First-principles data

We ran DD-r2SCANH on the v_Sn^0 defect (site 2 of 2) in Cd3 O8 Sn2 Zn1 [Pm, monoclinic] (periodic cell with 28 atoms) (remark: doubtful: the k-points may have missed a band edge, or a crossing of bands) and found that its calculated widest DOS gap near the Fermi level EF is 1.230 eV and its calculated ε(lowest unoccupied) − ε(highest occupied) is 1.230 eV.
We ran LC-ωPBE on K4AgAuP2 [C2/m] and found that its calculated widest DOS gap near the Fermi level EF is 5.678 eV and its calculated ε(lowest unoccupied) − ε(highest occupied) is 5.678 eV.
We ran HSE on Hg substituting for Ga (site 3 of 3) in Ga7P3As4 [R3] (1 in 14) and found that its calculated widest DOS gap near the Fermi level EF is 1.562 eV and its calculated ε(lowest unoccupied) − ε(highest occupied) is 0.000 eV.
When As substituting for Sb (site 1 of 3) in BiSb3S6 [P21/m] (16.7% As) is calculated with r²SCAN, the calculated widest DOS gap near the Fermi level EF is 0.905 eV and the calculated ε(lowest unoccupied) − ε(highest occupied) is 0.905 eV.
When the Sb_Se defect (site 6 of 6) in Al1 Ga3 S1 Se3 [P3m1, trigonal] (1/18 substitution) is calculated with HSE06+D3(BJ), the calculated widest DOS gap near the Fermi level EF is 1.442 eV and the calculated ε(lowest unoccupied) − ε(highest occupied) is 0.000 eV.
We ran r²SCAN on the v_Bi^0 defect (7-fold site) in Bi4 Li1 Nb3 O14 [C2/c, monoclinic] (periodic cell with 44 atoms) (remark: doubtful) and found that its calculated widest DOS gap near the Fermi level EF is 1.054 eV. In the lab, undoped Bi4 Li1 Nb3 O14 (C2/c) shows a band gap of 3.0 eV (UV-visible spectra).
When a neutral As vacancy (site 2 of 6) in In4Al3As6Sb [Cm] (42-atom cell) is calculated with HSE, the calculated widest DOS gap near the Fermi level EF is 0.267 eV and the calculated ε(lowest unoccupied) − ε(highest occupied) is 0.000 eV.
We ran mBEEF on Mg4 S1 Te3 [Pmm2, orthorhombic] and found that its calculated widest DOS gap near the Fermi level EF is 2.763 eV and its calculated ε(lowest unoccupied) − ε(highest occupied) is 2.763 eV.
We ran HSE on the Al_B defect in B1 Cu1 S1 Se1 [I212121, orthorhombic] (1/10 substitution) and found that its calculated widest DOS gap near the Fermi level EF is 2.651 eV and its calculated ε(lowest unoccupied) − ε(highest occupied) is 2.651 eV.
We ran HSE on Nb2 O7 Sn2 [C2/m, monoclinic] and found that its calculated widest DOS gap near the Fermi level EF is 2.842 eV and its calculated ε(lowest unoccupied) − ε(highest occupied) is 2.842 eV. As measured, Nb2 O7 Sn2 (pyrochlore, cubic, Fd-3m) has a band gap of 2.22 eV (powder, UV-vis diffuse reflectance).
When Bi2SO6 [C2/c] is calculated with r²SCAN, the calculated widest DOS gap near the Fermi level EF is 3.336 eV and the calculated ε(lowest unoccupied) − ε(highest occupied) is 3.336 eV.
When the In_V defect in O5 Ta1 V1 [Pnma, orthorhombic] (1/4 substitution) is calculated with TPSSh, the calculated widest DOS gap near the Fermi level EF is 1.583 eV, the calculated ε(lowest unoccupied) − ε(highest occupied) is 0.710 eV, the total spin magnetic moment of the cell is 2 Bohr magnetons and the maximum local spin moment is 0.593 Bohr magnetons.
We ran LC-ωPBE on Sc5In3N8 [Cmmm] and found that its calculated widest DOS gap near the Fermi level EF is 6.699 eV and its calculated ε(lowest unoccupied) − ε(highest occupied) is 6.699 eV.
When Ca1 Cl6 Sb1 Tl1 [P312, trigonal] is calculated with HSE, the calculated widest DOS gap near the Fermi level EF is 3.889 eV and the calculated ε(lowest unoccupied) − ε(highest occupied) is 3.889 eV.
We ran HSE on Mg2BeCdS4 [R3m] and found that its calculated widest DOS gap near the Fermi level EF is 3.232 eV and its calculated ε(lowest unoccupied) − ε(highest occupied) is 3.232 eV.
We ran r2SCAN+D3(BJ)-ATM on the v_N^0 defect (4-fold site) in Ge2 Li4 N6 Sr3 [C2/m, monoclinic] (periodic cell with 45 atoms) and found that its calculated widest DOS gap near the Fermi level EF is 1.827 eV and its calculated ε(lowest unoccupied) − ε(highest occupied) is 0.549 eV.